Within DFT-LDA, hexagonal MgS (No. 186) ((11-20) in-plane biaxial strain of -1.5%) is found to have an atomic volume of 22.1 Å³/atom. Measurements on unstrained MgS (Fm-3m) find a volume of 17.61 Å³/atom (diffraction).
hexagonal TlMnBO₃ (No. 194) was studied in PBE+U, where its a-axis lattice constant equals 5.465 Å and its cell parameter along the c axis equals 5.977 Å.
rock-salt TiN was studied in r2SCAN meta-GGA, where its DOS near EF (about ±0.2 eV) equals 0.411 states/eV per atom, its average Fermi velocity equals 7.249 10⁵ m/s, its Hill shear modulus equals 201.8 GPa, its E_Hill equals 494.6 GPa, its C11 equals 621.5 GPa and its C12 equals 139.6 GPa. As measured, TiN (Fm-3m) has a shear modulus of 173 GPa (Brillouin scattering), a Young's modulus of 350 GPa, a C11 of 631 GPa (cubic) and a C12 of 165 GPa (cubic).
WMoO6 (P4/n) (-1.5% uniaxial strain along [100]) was studied in HSE06@PBE, where its calculated bandgap equals 2.38 eV.
Within r2SCAN meta-GGA, tetragonal NiSc₂O₄ (No. 139) is found to have an E_form of -2.63 eV/atom.
monoclinic Ge₃SiO₈ (No. 10) (ε = +1.6% along [001], all other strain components zero) was studied in HSE06@PBE, where its calculated smallest direct gap equals 3.512 eV.
Within PBEsol0, tetragonal LiAlCl₄ (No. 112) is found to have a calculated smallest direct gap of 7.902 eV.
Within r2SCAN meta-GGA, Mg2CdZn2Te5 (Imm2) (-0.75% biaxial strain in the (010) plane) is found to have a distance from tellurium to the furthest atom in its first coordination sphere of 2.815 Å and a perpendicular strain ε⊥ along the (010) normal of 0.617 %.
tetragonal CdZn₂O₃ (No. 119) was studied in PET-MAD-S 1.6+D3(BJ) (machine-learned potential), where its atomic volume equals 13.0 Å³/atom.
A free-standing 2D crystal of TiS₂ was studied in DFT (PBEsol), where its E_vac − EF equals 5.76 eV.
trigonal RuTiCN (No. 156) was studied in r2SCAN meta-GGA, where its E_form equals -0.50 eV/atom.
Within DFT (PBEsol), normal spinel NiAl₂O₄ (uniaxially strained by -1.5% along [110]) is found to have a DOS near EF (about ±0.4 eV) of 0.410 states/eV per atom, a spin polarisation near the Fermi level of -99.86 %, a maximum spin magnetic moment on a single atom of 1.561 Bohr magnetons, an energy relative to the unstrained structure of 1.102 meV per atom and a uniaxial stress σ (positive in tension) of -2.600 GPa.
Within GFN1-xTB (tight binding), rhombohedral Pb₆MgSe₇ (No. 166) is found to have a Hill shear modulus of 33.40 GPa, an E_Hill of 88.82 GPa, a C11 of 124.8 GPa, a C12 of 59.31 GPa, a C13 of 74.71 GPa and a C33 of 116.2 GPa.
rhombohedral Mg₂Cd₂TeSe₃ (No. 160) (at the lattice parameters of Mg₂Zn₂TeSe₃) was studied in PBE0, where its calculated smallest direct gap equals 2.730 eV.
tetragonal CsNaF₂ (No. 123) was studied in PBE+D3 (remark: doubtful), where its hole effective mass mh* harmonically averaged over directions equals 1.450 m_0.
L12 TiPt3 (Pm-3m) was studied in r2SCAN meta-GGA, where its DOS near EF (about ±0.2 eV) equals 0.352 states/eV per atom, its average Fermi velocity equals 2.843 10⁵ m/s, its Hill shear modulus equals 119.0 GPa, its E_Hill equals 309.6 GPa, its C11 equals 374.5 GPa and its C12 equals 200.5 GPa.
Within PBE+D3(BJ), monoclinic AsP₂ (No. 11) is found to have a shortest interatomic distance involving As of 2.370 Å.
Within DFT (PBEsol), orthorhombic Al₄N₃As (No. 25) (remark: doubtful: the k-mesh, or the interpolation on it, may be too coarse) is found to have a DOS near EF (about ±0.2 eV) of 0.104 states/eV per atom.
Within vdW-DF-cx, trigonal MgZnO₂ (No. 156) is found to have a total-energy difference E − E_P4/mmm of 74.23 meV per atom.
Within HSE06@PBE, CdSnO2 (P4mm) is found to have a calculated smallest direct gap of 1.457 eV.
Within PBE+D4, cubic Li₂NaAs (No. 225) is found to have a calculated smallest direct gap of 1.595 eV.
tetragonal La₂SbO₂ (No. 139) was studied in WC, where its calculated bandgap equals 0.00 eV. In experiments on La2SbO2 (anti-ThCr2Si2 type tetragonal, I4/mmm), the band gap is 0.17 eV (film, optical absorption).
Within DFT (PBEsol), rock-salt HfN is found to have a DOS near EF (about ±0.2 eV) of 0.300 states/eV per atom, an average Fermi velocity of 11.00 10⁵ m/s and a total-energy difference E − E_P63/mmc of -28.46 meV per atom.
Within r2SCAN+rVV10, monoclinic PdTaNbSe₆ (No. 8) ((001)-plane biaxial strain: +1.5%, cell clamped out of plane) is found to have a mean nearest-neighbour (NN) spacing of 2.532 Å, a shortest Ta–X distance (X in the first shell) of 2.612 Å and a distance from tantalum to the furthest atom in its first coordination sphere of 2.731 Å.